LiBeSi (space group P63/mmc, no. 194)
functional: r2SCAN
calculated band gap: 0.00 eV

ordered In0.25Ga0.75As0.25P0.75 (space group Cm, no. 8)
functional: DD-RSH-CAM with spin-orbit coupling
calculated band gap: 1.59 eV

AgI (space group Cmcm, no. 63)
functional: HSE06
calculated band gap: 1.97 eV
measured: AgI (P63mc): band gap 2.8 eV

InTe (space group C2/m, no. 12)
functional: HSE06
calculated band gap: 1.02 eV
measured: InTe (I4/mcm): band gap 0.22 eV (polycrystal, optical absorption)

CuScS2 (space group P3m1, no. 156)
functional: HSE06
calculated band gap: 1.89 eV
measured: band gap 1.8 eV (optical absorption)

Dion–Jacobson phase CsSr2Nb3O10
functional: HSE06
calculated band gap: 2.89 eV

Mn7CuSi13 (space group Cc, no. 9)
functional: r2SCAN
calculated band gap: 0.54 eV

Hf2BeSi (space group Pmn21, no. 31)
functional: r2SCAN
calculated band gap: 0.00 eV

SrGa2Cl8 (space group I-4, no. 82)
functional: HSE06
calculated band gap: 5.58 eV

CaAuAsO4 (space group Cmcm, no. 63)
functional: DD-r2SCANH with spin-orbit coupling
calculated band gap: 3.23 eV

NaGeI3 (space group P1, no. 1)
functional: HSE06
calculated band gap: 2.63 eV

Na2O2 (space group Immm)
functional: HSE06
calculated band gap: 3.97 eV

FeOCl-type ZrNBr
functional: HSE06
calculated band gap: 2.86 eV

Cs2SiAs2 (space group Ibam, no. 72)
functional: GW (G0W0@r2SCAN)
calculated band gap: 2.26 eV

KRh2As2 (space group I4/mmm, no. 139)
functional: r2SCAN+rVV10
calculated band gap: 0.00 eV

Ba2BeP2 (space group Ibam, no. 72)
functional: HSE06
calculated band gap: 1.09 eV

Na3VO2F4 (space group P1)
functional: HSE06
calculated band gap: 4.89 eV

TlP2N3F2 (space group Fdd2, no. 43)
functional: HSE06
calculated band gap: 5.31 eV

Ca(SCN)2 (space group Pm)
functional: r2SCAN
calculated band gap: 3.43 eV

NaLiGa2S4 (space group I-4)
functional: HSE06
calculated band gap: 4.03 eV

Cs2LiScCl6 (space group Fm-3m, no. 225)
functional: HSE06
calculated band gap: 5.42 eV

Ag2SiP2 (space group I-42d)
functional: DD-r2SCANH with spin-orbit coupling
calculated band gap: 0.61 eV

SnS2 (space group Fd-3m, no. 227)
functional: HSE06
calculated band gap: 2.02 eV
measured: SnS2 (P-3m1): band gap 2.1 eV (n-type)

Pb4HgTe5 (space group R-3m)
functional: r2SCAN+rVV10
calculated band gap: 0.30 eV

Rb2Hg3Sn2F12 (space group C2/m, no. 12)
functional: HSE06
calculated band gap: 3.32 eV

ordered SiI0.5Br0.5 (space group P3m1, no. 156)
functional: G0W0 with spin-orbit coupling
calculated band gap: 1.93 eV

RaZrO3 (space group Pm-3m, no. 221)
functional: HSE06
calculated band gap: 4.69 eV

LuBr3 (space group R-3, no. 148)
functional: HSE06+D3
calculated band gap: 5.09 eV

Yb2ThS4 (space group I-42d)
functional: HSE06
calculated band gap: 1.78 eV

ZnGa2As2PH3S (space group Cmc21)
functional: HSE06
calculated band gap: 2.35 eV

Cs2VOF5 (space group Imm2, no. 44)
functional: HSE06
calculated band gap: 4.96 eV

α-Mg3Sb2
functional: r2SCAN
calculated band gap: 0.61 eV
measured: band gap 0.82 eV (α, 298 K)